First-principles data

| formula | space group | functional | result | expt. |
|---|---|---|---|---|
| KCu7CdO2(SeO3)2Cl9 | C2/m | r2SCAN meta-GGA | net magnetic moment 0.0 μB per atom | - |
| monoclinic Nb$_2$Cs$_3$S$_{11}$ | P2$_1$/c | r2SCAN+rVV10 | shear modulus 6.3 GPa; Young's modulus 16.9 GPa; Poisson ratio 0.34; density 3.34 g/cm³; hydrostatic bulk modulus 17.4 GPa; universal anisotropy index 1.0 | - |
| Y4Cu3In | R-3m | r2SCAN meta-GGA | field gradient Vzz (In) -3.29 ×10²¹ V/m²; field gradient's asymmetry (In) 0.00; quadrupole coupling size (In) 61.4 MHz; highest NQR line (In) 10.2 MHz | - |
| Rb3CuS2 | R-3c | r2SCAN+rVV10 | shear modulus 7.0 GPa; Young's modulus 19.0 GPa; Poisson ratio 0.35; density 3.17 g/cm³; hydrostatic bulk modulus 21.2 GPa; universal anisotropy index 0.23 | - |
| hexagonal Al$_2$PdIrTi$_2$ | P-6m2 | r2SCAN meta-GGA | sizes of spin moments (with spin-orbit coupling, Ti) 0.32 μB | - |
| tetragonal ZnRu$_2$Nb | P4/mmm | r2SCAN meta-GGA | unscreened plasma energy of free electrons 4.82 eV; least unscreened plasma energy over polarisations 3.65 eV; lowest plasmon 12.82 eV; sunlight absorbed by an opaque piece 44 %; daylight through a 10 nm film 13 %; width of hyperbolic range 0.00 eV | - |
| tetragonal Fe$_2$Ca$_3$O$_5$Cl$_2$ | I4/mmm | HSE06 hybrid DFT | calculated band gap 3.7 eV | band gap 2.08 eV (ellipsometry) |
| monoclinic PtSr$_2$Rb$_3$O$_6$ | C2/m | r2SCAN meta-GGA | electron density of states mass 15 m_e; effective density of conduction states at 300 K 1.4e+21 per cm³; distance to the next conduction band of its spin 2.19 eV; hole mass 5.0 m_e; hole density of states mass 9.2 m_e; effective density of valence states at 300 K 7e+20 per cm³ | - |
| Ta3NbS8 | R-3m | r2SCAN+rVV10 | mean Bader basin volume (Ta) 12.1 Å³; mean Bader basin volume (Nb) 12.2 Å³; mean Bader basin volume (S) 23.9 Å³ | - |
| tetragonal PdNiCo | I4mm | r2SCAN meta-GGA | permittivity at 633 nm (ε1) -19; permittivity at 633 nm (ε2) 24 | - |
| MgNiSi3 | Cmmm | r2SCAN meta-GGA | interband ε2 (3 eV) 19; interband ε2 (5 eV) 10 | - |
| V6W5Al | Cmmm | r2SCAN meta-GGA | states at the Fermi level per eV per atom of its element (V 3d) 1.02; states at the Fermi level per eV per atom of its element (W 5d) 0.64; states at the Fermi level per eV per atom of its element (Al 3p) 0.29 | - |
| hexagonal Pd$_3$Sc$_5$ | P6$_3$/mcm | r2SCAN meta-GGA | wavelength (dip in reflectance) 390 nm; reflectance (dip in reflectance) 35 % | - |
| triclinic C$_7$H$_7$CeN$_2$O$_8$ | P-1 | r2SCAN+rVV10 shifted to the HSE06 gap | calculated onset above band gap 0.02 eV; onset of direct absorption at 10 per μm 2.28 eV; direct absorption at 589 nm 0.00 per μm; efficiency of an ideal solar cell 0.5 μm thick by direct absorption 12.0 % | - |
| hexagonal ordered LaPdSb$_{0.5}$P$_{0.5}$ | P-6m2 | r2SCAN meta-GGA | reflectance (450 nm) 38 %; reflectance (550 nm) 46 %; reflectance (633 nm) 48 %; reflectance (650 nm) 49 % | - |
| tetragonal CrFeMgO$_4$ | P4$_1$22 | r2SCAN+U | nearest neighbours (Mg–O) 1.97 Å; nearest neighbours (Cr–O) 2.00 Å; nearest neighbours (Fe–O) 2.03 Å | - |
| MgCu3Si2 | Immm | r2SCAN meta-GGA | wavelength (dip in reflectance) 570 nm; reflectance (dip in reflectance) 33 % | - |
| Li3CrO4Cl | P4/nmm | r2SCAN shifted to the HSE06 gap | refractive index at long wavelengths 1.96; electronic permittivity 3.85; refractive index at 589 nm 2.03; birefringence at long wavelengths 0.056; birefringence at 589 nm 0.060; Abbe number 19 | - |
| orthorhombic AlLi$_3$GeO$_5$ | Pna2$_1$ | r2SCAN meta-GGA | electron mass (along c) 0.49 m_e; electron mass (along a) 0.52 m_e; electron mass (along b) 0.54 m_e | - |
| BDyPt$_{3}$ | P4mm | r2SCAN meta-GGA | mean Bader charge (Dy) 1.82 e; mean Bader charge (Pt) -0.73 e; mean Bader charge (B) 0.38 e | - |
| Sc2AgZn3 | Fmmm | r2SCAN meta-GGA | field gradient Vzz (Ag) 13.5 ×10²¹ V/m²; field gradient's asymmetry (Ag) 0.02 | - |
| Ag5Au7 | C2/m | r2SCAN meta-GGA | permittivity at 633 nm (ε1) -15; permittivity at 633 nm (ε2) 2.4 | - |
| Ba2Zr6PCl17 | I4/m | r2SCAN+rVV10 | calculated least direct gap 0.53 eV | - |
| orthorhombic magnesium selenite (MgSeO$_3$) | Pnma | r2SCAN meta-GGA | electrons per atom (filled shells, Se 4p) 2.1; band centre from the valence band top (filled shells, Se 4p) -4.64 eV; electrons per atom (filled shells, O 2p) 5.1; band centre from the valence band top (filled shells, O 2p) -2.51 eV | - |